crystal, space group, observed, theory, remark, magnetization M [μB/atom]
SrCoN, Cmcm, -, r2SCAN, -, 0.00
La3SbSe6, Pm, -, r²SCAN+D4, -, 0.00
CaNi5Si3, Cm, -, r2SCAN, -, 0.00
TiRhZn2, Fm-3m, -, r2SCAN, -, 0.00
Mg2ZnP2, Cm, -, HSEsol, -, 0.00
CoGe3Se8, P-3m1, -, r²SCAN+rVV10, -, 0.00
NaY(CO3)2, P222, -, r2SCAN, -, 0.00
β-LiFePO4, -, "LiFePO4 (orthorhombic olivine, Pnma): saturation moment per atom = 0.6286 μB (single crystal, in a saturating field, 5 K, pulsed-field magnetization)", r²SCAN+U+rVV10, -, 0.00
RbV(CO3)2, R-3m, -, r²SCAN+rVV10, -, 0.00
BaFe(CO3)2, R-3, -, r2SCAN, -, 0.00
β-tridymite SiO2, -, -, HSE06, -, 0.00
RbAgFeF6, P4/nmm, -, r²SCAN+U, -, 0.00
CrN, P63/mmc, -, PBE, -, 0.00
La2PdPtBi2, R3m, -, HSE06, -, 0.00
La2NbReN6, P21, -, r²SCAN+rVV10, -, 0.00
ThSbF, P4/nmm, -, r2SCAN, -, 0.00
BaSrZr2O3N2, P4/nmm, -, r2SCAN, -, 0.00
TlOBr, R-3m, -, vdW-DF3-opt2, -, 0.00
Hg2MnUO6, P21/c, -, r²SCAN+U, the magnetic order is undecided, 0.50
TiFe5Al2, I41/amd, -, r2SCAN, -, 1.34
YMnZn, P63/mmc, -, r2SCAN, -, 1.31
SrCoF5, C2/c, -, PBE+U, -, 0.00
Rh2IrPtAl4, P4/mmm, -, r2SCAN, -, 0.00
ThAuSi, P63/mmc, -, r2SCAN, -, 0.00
KIrSn4, I4/mcm, -, r2SCAN, -, 0.00
Y2GeTe, I41/amd, -, PBE, -, 0.00
BaPdS2, Cmcm, -, PBE, -, 0.00
RbMnReCl7, P3m1, -, r²SCAN+U, -, 0.00
Cs2PtI6, Fm-3m, -, PBE, -, 0.00
RbAuBi, Imma, -, r²SCAN+rVV10, -, 0.00
RbSmTe2, R-3m, -, r²SCAN+rVV10, 4f moments left out, 0.00
Ca2ScCSb, P4/mmm, -, r²SCAN+rVV10, -, 0.00